| compound | symmetry | method | calculated band gap [eV] | experiment |
|---|---|---|---|---|
| Bi3InSe6 | R3m | HSE06 | 1.0 | Bi1.5In0.5Se3 (alloy, R-3m): band gap = 0.6 eV (film, optical) |
| BaRuTeO6 | P312 | r²SCAN | 0.7 | - |
| Ba2Ge3O8 | C2/m | an optimally tuned hybrid with spin-orbit coupling | 5.2 | - |
| trigonal kalsilite (KAlSiO4) | - | GW (G0W0@r2SCAN) | 8.0 | - |
| Ta3SiN2 | P6_3/mmc | r²SCAN | 0.0 | - |
| ZrMo2Al4 | I4/mmm | r²SCAN | 0.0 | - |
| VTcAl | I4mm | r²SCAN | 0.0 | - |
| BaAg2GeTe4 | I222 | HSEsol | 0.0 | - |